DFT results

crystal & space group & case & functional & remark & mean atomic volume [Å³ per atom] & measured \\
\hline
trigonal SnSiTe3 & P-31m, trigonal & - & DFT-LDA & - & 29.3 & - \\
rhombohedral SrThBr6 & R-3, rhombohedral & - & PET-MAD-S 1.6 (machine-learned potential) & - & 38.0 & - \\
cubic RaTiO3 & Pm-3m, cubic & - & PET-MAD-S 1.6 (machine-learned potential) & - & 13.3 & - \\
monoclinic AuAsO4 & C2/c, monoclinic & - & GGA-PBEsol & doubtful: it relaxed to a cell whose proportions differ from the given one's by over 8% & 15.7 & - \\
hexagonal ScTe & P63/mmc, hexagonal & (0001) in-plane biaxial strain of +0.8% & r2SCAN meta-GGA & - & 25.6 & unstrained ScTe (P63/mmc): volume 24.71 Å³/atom (293 K, diffraction) \\
tetragonal IrSn2 & I4/mcm, tetragonal & - & HSEsol+SOC & - & 19.1 & IrSn2 (Fm-3m): volume 21.22 Å³/atom (diffraction) \\
tetragonal CsRbSr2P2 & P4mm, tetragonal & - & vdW-DF3-opt1 & - & 36.4 & - \\
orthorhombic InGa2SbAs2 & Imm2, orthorhombic & - & DFT-LDA & - & 25.8 & - \\